{"compound": "monoclinic Cs5Co2O7", "space_group": "P21", "method": "r2SCAN+U", "atomic volume [A^3/atom]": 24.5}
{"compound": "trigonal RbFe(SeO4)2", "space_group": "P-3", "method": "r2SCAN+U", "atomic volume [A^3/atom]": 15.6}
{"compound": "tetragonal MnVO4", "space_group": "I41md", "method": "HSE06", "atomic volume [A^3/atom]": 9.4}
{"compound": "DyCoO3", "space_group": "Pnma", "method": "r2SCAN", "atomic volume [A^3/atom]": 10.2, "experiment": "volume 10.35 Å³/atom (diffraction)"}
{"compound": "monoclinic TlAgF6", "space_group": "C2", "method": "r2SCAN", "atomic volume [A^3/atom]": 14.9}
{"compound": "Ba4Cd3O4S3", "space_group": "P63mc", "method": "r2SCAN", "atomic volume [A^3/atom]": 24.2}
{"compound": "orthorhombic LaLuAg2Au2", "space_group": "Imm2", "method": "r2SCAN", "atomic volume [A^3/atom]": 22.4}
{"compound": "tetragonal LaAu2Ge2", "space_group": "I4/mmm", "method": "PBE", "atomic volume [A^3/atom]": 21.4}
{"compound": "triclinic MnSbF5", "space_group": "P-1", "method": "r2SCAN+rVV10", "atomic volume [A^3/atom]": 13.5}
{"compound": "cubic K2TlBi", "space_group": "Fm-3m", "method": "r2SCAN+rVV10", "atomic volume [A^3/atom]": 35.4}
{"compound": "rhombohedral Cu3SnS5", "space_group": "R3m", "method": "r2SCAN", "atomic volume [A^3/atom]": 18.8}
{"compound": "trigonal LiMg2PCl2", "space_group": "P-3m1", "method": "r2SCAN+rVV10", "atomic volume [A^3/atom]": 21.6}